Computed values

We ran r2SCAN on orthorhombic Al<sub>3</sub>LaPd<sub>2</sub>RhY<sub>2</sub> (Amm2) (under uniaxial strain of +1.5% in the [001] direction) and found that its lattice constant a is 4.000 Å, its b lattice parameter is 12.48 Å, its unit-cell parameter c is 7.356 Å, its density is 6.449 g/cm³, its average nearest-neighbor distance is 2.754 Å and its minimum first-shell distance around La is 2.979 Å. When trigonal CaSn<sub>2</sub>Te<sub>3</sub> (P-3m1) (-2% isotropic strain within the (0001) plane) is calculated with HSE06, the V/N is 31.9 Å³/atom. When rhombohedral ErRbS<sub>2</sub> (R-3m) (4 GPa) is calculated with PBEsol, the V/N is 24.2 Å³/atom. Measurements on ErRbS2 (R-3m) at ambient pressure find a volume of 26.67 Å³/atom (293 K, diffraction). We ran r2SCAN on trigonal Al<sub>5</sub>As<sub>5</sub>InSb (P3m1) and found that its heat of formation is -0.50 eV atom⁻¹. When orthorhombic CH<sub>4</sub>N<sub>2</sub>Te (P2<sub>1</sub>2<sub>1</sub>2) (0.5 GPa) is calculated with r2SCAN+D3(BJ), the V/N is 13.2 Å³/atom. When hexagonal GeHf<sub>3</sub>Si<sub>2</sub>V<sub>3</sub> (P-62m) is calculated with r2SCAN, the net magnetization is 0.51 Bohr magnetons per atom. When spinel S<sub>2</sub>Ti (under uniaxial strain of -2.4% in the [001] direction) is calculated with PET-MAD-S 1.6 (machine-learned potential), the V/N is 19.4 Å³/atom. Measurements on unstrained S2Ti (C2/m) find a volume of 39.12 Å³/atom (diffraction). We ran r2SCAN+D3(BJ)-ATM on monoclinic C<sub>6</sub>Cl<sub>2</sub>P<sub>2</sub>S<sub>4</sub> (P2<sub>1</sub>/c) (remark: doubtful: it includes the strain energy of another functional's geometry) and found that its heat of formation is 0.09 eV atom⁻¹.